Q: What does PBEsol give for fluorite-type CoSi2 (under uniaxial strain of +0.75% in the [001] direction)?
A: The average volume per atom is 12.5 Å³ per atom.
Experimentally, unstrained CoSi2 (Fm-3m) has a volume of 12.87 Å³/atom (diffraction).

Task: estimate the PBEsol result for LiMgN (space group F-43m, cubic).
Answer: average volume per atom 10.2 Å³ per atom

Q: What does PET-OMat-S (machine-learned potential) give for A15 V3Sn?
A: The average volume per atom is 15.3 Å³ per atom.
In the lab, it shows a volume of 14.99 Å³/atom (diffraction).

Task: estimate the SCAN result for 2H-SiC (at 10 GPa).
Answer: average volume per atom 9.9 Å³ per atom
In experiments on SiC (P63mc) at ambient pressure, the volume is 10.34 Å³/atom (diffraction).

Q: What does PBE give for SnGeO4 (space group I41md)?
A: The average volume per atom is 11.2 Å³ per atom.

Task: estimate the GFN1-xTB (tight binding) result for C (space group R-3m, rhombohedral) (-1.2% (0001) biaxial strain).
Answer: average volume per atom 8.4 Å³ per atom
Experiment gives unstrained C (Fd-3m) a volume of 5.67 Å³/atom (diffraction).

Task: estimate the PBEsol+D3(BJ) result for defect chalcopyrite HgAl2Se4.
Answer: average volume per atom 24.1 Å³ per atom
In the lab, it shows a volume of 24.99 Å³/atom (diffraction).

Task: estimate the LDA result for WVN (space group R3m).
Answer: average volume per atom 10.9 Å³ per atom

Task: estimate the r2SCAN result for cubic BAs (space group F-43m, cubic) (+3% (001) biaxial strain).
Answer: average volume per atom 14.3 Å³ per atom
In experiments on unstrained BAs (F-43m), the volume is 13.63 Å³/atom (diffraction).

Q: What does PBEsol give for wurtzite InP (space group P6_3mc, hexagonal)?
A: The average volume per atom is 25.4 Å³ per atom.
Experiment gives InP (F-43m) a volume of 25.03 Å³/atom (diffraction).

Q: What does PET-OMat-S (machine-learned potential) give for B2 TiRu (space group Pm-3m) (at 4.5 GPa)?
A: The average volume per atom is 14.3 Å³ per atom.
In the lab, TiRu (Pm-3m) at ambient pressure shows a volume of 14.42 Å³/atom (diffraction).

Q: What does r2SCAN give for WGeC2 (space group P3m1)?
A: The average volume per atom is 12.5 Å³ per atom.